First-principles data

With LDA, we obtain for ordered Ge0.1Si0.9 in I-4 a mean atomic volume of 19.9 Å^3/atom.
With r2SCAN-L, we obtain for Al2GaTa in I4/mmm a mean atomic volume of 15.6 Å^3/atom.
Calculations on bcc lithium with SevenNet-l3i5 (machine-learned potential) yield a mean atomic volume of 20.1 Å^3/atom. When it is measured, the volume is 21.61 Å³/atom (293 K, diffraction).
With PBEsol, we obtain for NbTiMo4 in Cmmm a mean atomic volume of 15.6 Å^3/atom.